At the r2SCAN+rVV10 level, FrNaCdS2 in I-4m2 shows an average volume per atom of 27.9 Å³ per atom. According to DFT (r2SCAN), orthorhombic LiBa2AlC4N8 in P212121 has an average volume per atom of 15.1 Å³ per atom. At the r2SCAN+rVV10 level, orthorhombic PbNa2At4 in Cmmm shows an average volume per atom of 40.0 Å³ per atom. At the r2SCAN+U level, monoclinic cesium sodium titanium fluoride (Cs2NaTiF6) in C2/m shows an average volume per atom of 17.3 Å³ per atom. When Cs2NaTiF6 (P-3m1) is measured, the volume is 17.47 Å³/atom (diffraction). At the DFT (r2SCAN) level, trigonal Sr9Ge3N2 in P-3m1 shows an average volume per atom of 29.3 Å³ per atom. At the DFT (r2SCAN) level, monoclinic lithium neodymium erbium selenide (Li2NdErSe4) in P2/m shows an average volume per atom of 23.8 Å³ per atom. According to DFT (r2SCAN), tetragonal Y5PSe4 in I4/mmm has an average volume per atom of 23.7 Å³ per atom. At the DFT (r2SCAN) level, monoclinic cesium cerium rhenium nitride (CsCeReN4) in P21/m shows an average volume per atom of 20.9 Å³ per atom. At the DFT (r2SCAN) level, V3MnRu2 in P4/mmm shows an average volume per atom of 13.3 Å³ per atom. According to r2SCAN+rVV10, tetragonal potassium sodium cadmium telluride (KNaCdTe2) in I-4m2 has an average volume per atom of 33.0 Å³ per atom. At the DFT (r2SCAN) level, monoclinic MoBaTeO5F2 in P21/c shows an average volume per atom of 15.3 Å³ per atom. In experiments on it, the volume is 15.20 Å³/atom (293 K, diffraction). At the DFT (r2SCAN) level, Zr2Ir2Al in Immm shows an average volume per atom of 18.1 Å³ per atom. According to DFT (r2SCAN), CaAuIn in Pnma has an average volume per atom of 23.9 Å³ per atom. Measurements on CaAuIn (Pnma) find a volume of 23.72 Å³/atom (diffraction). At the DFT (r2SCAN) level, tetragonal thulium nickel silicide (TmNi2Si2) in I4/mmm shows an average volume per atom of 14.4 Å³ per atom. At the r2SCAN+rVV10 level, monoclinic scandium zirconium antimonide (Sc5ZrSb6) in C2/m shows an average volume per atom of 25.0 Å³ per atom. According to r2SCAN+rVV10, monoclinic strontium thorium plutonium arsenide (Sr3Th2PuAs6) in C2/m has an average volume per atom of 28.8 Å³ per atom. According to DFT (r2SCAN), tetragonal hafnium titanium palladium antimonide (Hf2TiPd4Sb4) in I-42m has an average volume per atom of 22.1 Å³ per atom. At the r2SCAN+rVV10 level, monoclinic Sr4PSe2Br in P2/m shows an average volume per atom of 30.6 Å³ per atom. At the r2SCAN+U level, monoclinic potassium strontium uranium chloride (K2SrUCl8) in P2/m shows an average volume per atom of 34.4 Å³ per atom. At the DFT (r2SCAN) level, cubic chromium manganese ruthenium germanide (CrMnRuGe) in F-43m shows an average volume per atom of 13.5 Å³ per atom. According to DFT (r2SCAN), hexagonal Mg6Cd2Ga intermetallic in P-62m has an average volume per atom of 20.9 Å³ per atom. At the DFT (r2SCAN) level, W4Al11 in P-1 shows an average volume per atom of 15.7 Å³ per atom. At the DFT (r2SCAN) level, hexagonal CaMg7 intermetallic in P-6m2 shows an average volume per atom of 24.8 Å³ per atom. According to DFT (r2SCAN), hexagonal Co3YGeB in P6/mmm has an average volume per atom of 12.4 Å³ per atom. According to DFT (r2SCAN), tetragonal Ti2Pd9Ag intermetallic in P4/mmm has an average volume per atom of 15.0 Å³ per atom. According to r2SCAN+rVV10, tetragonal Y3Te2S in I4/mmm has an average volume per atom of 26.5 Å³ per atom. According to r2SCAN+rVV10, monoclinic LuRbGeSe3 in P21/m has an average volume per atom of 29.5 Å³ per atom. At the DFT (r2SCAN) level, orthorhombic rubidium plutonium fluoride (RbPuF4) in Pnma shows an average volume per atom of 16.2 Å³ per atom. At the r2SCAN+U level, monoclinic indium gallium chromium fluoride (InGaCrF6) in C2 shows an average volume per atom of 16.6 Å³ per atom. At the DFT (r2SCAN) level, V5Mo4Ni in P4/mmm shows an average volume per atom of 13.9 Å³ per atom. At the r2SCAN+U level, triclinic silver cobalt fluoride (AgCo2F6) in P-1 shows an average volume per atom of 12.8 Å³ per atom. At the r2SCAN+rVV10 level, triclinic MgCrO4·11H2O in P-1 shows an average volume per atom of 8.9 Å³ per atom. Experimentally, it has a volume of 9.29 Å³/atom (10 K, diffraction).